{"formula": "HfMnCuP", "sg": "I41/amd", "xc": "PBE", "lattice constant a [Å]": 3.667, "lattice constant c [Å]": 33.72}
{"formula": "PbSb2O6-type strontium metaantimonate", "sg": "P-31m", "case": "uniaxial strain ε = -2% along [0001]", "xc": "PBEsol", "lattice constant a [Å]": 5.322, "lattice constant c [Å]": 5.272, "density [g/cm³]": 5.486, "mean distance to the nearest neighbour [Å]": 2.063, "shortest distance from O to its first shell of neighbours [Å]": 2.006, "longest distance from O to its first shell of neighbours [Å]": 2.006, "experiment": "unstrained SrSb2O6 (P-31m): a = 5.272, c = 5.366 Å (294 K, diffraction)"}